Computed values

rev-vdW-DF2 gives SiSTe in R-3m a softest optical mode frequency at q = 0 (negative if unstable) of 25.83 1/cm. HSE06 hybrid DFT gives LaZrCo2 in No. 123 a density of states within about 0.2 eV of the Fermi energy of 0.583 states/eV per atom, a GH of 37.93 GPa, a Hill-averaged Young's modulus of 101.9 GPa, an elastic constant C11 of 173.3 GPa, an elastic constant C12 of 72.46 GPa and an elastic constant C13 of 68.45 GPa. HSE06 hybrid DFT predicts that HfNbMo3 in No. 160 (constrained to the TaNbMo3 lattice) has a density of states within about 0.2 eV of the Fermi energy of 0.502 states/eV per atom. r2SCAN meta-GGA predicts that Cd3Hg3S4Se2 in No. 156 has a volume per atom of 27 Å^3/atom. r²SCAN+D3(BJ) gives Ta2O5 in No. 65 (+1.5% [001]/[100] shear strain) a strain energy per atom of 0.649 meV per atom and a shearing stress of 1.010 GPa. PET-OMat-S+D3(BJ) (machine-learned potential) gives Mg3Cd2ZnS6 in No. 156 a volume per atom of 23 Å^3/atom. SevenNet-l3i5+D3(BJ) (machine-learned potential) gives PbTa2O6 in No. 123 (+1.5% uniaxial strain parallel to [001]) a strain energy per atom of 2.694 meV per atom and a uniaxial stress (tension positive) of 3.942 GPa. optB88-vdW predicts that ordered Al0.75In0.25Se in No. 221 (+1.6% uniaxial strain parallel to [110]) (remark: doubtful) has a density of states within about 0.2 eV of the Fermi energy of 0.526 states/eV per atom. HSE06 hybrid DFT gives Cd2ScPd2 in No. 12 a ΔEf of -0.7 eV/atom. HSE06 hybrid DFT gives Na2Li2SrP2 in No. 166 a calculated Eg (direct) of 1.898 eV, a GH of 30.52 GPa, a Hill-averaged Young's modulus of 72.19 GPa, an elastic constant C11 of 89.99 GPa, an elastic constant C12 of 19.02 GPa and an elastic constant C13 of 16.76 GPa. In experiments on PbBiO2Cl (Cmcm), the volume is 19.49 Å³/atom (diffraction). GGA-PBEsol gives perite (PbBiO2Cl) a volume per atom of 19 Å^3/atom. HSE06 hybrid DFT predicts that ZnPbSn2P3Sb in No. 1 ((100) plane strained biaxially by -0.5%) has a calculated band gap Eg of 0.5 eV.